Ti6Zn2As [#189]
functional: GGA-PBEsol
elastic constant C33: 190.6 GPa
elastic constant C44: 86.23 GPa
Poisson's ratio (Hill): 0.274
polycrystalline longitudinal sound velocity: 6.278 km/s
polycrystalline shear wave velocity: 3.505 km/s
Debye temperature ΘD from the average sound velocity: 462.6 K

rock-salt InN [#225]
functional: r²SCAN
remark: without LO-TO splitting
highest-frequency Γ mode without LO–TO splitting: 283 1/cm
expt.: InN (F-43m): highest zone-centre phonon = 457 cm⁻¹ (film, Raman scattering)

AgSeO3 [#11]
functional: HSE
lowest optical phonon frequency at Γ (imaginary shown as negative): -85.37 1/cm

2H-TaS2, uniaxial strain ∥ [11-20]: +1.5%
functional: r2SCAN+D3(BJ)-ATM
average volume per atom: 19.6 Å³/atom
expt.: unstrained TaS2 (P63/mmc): volume = 19.18 Å³/atom (diffraction)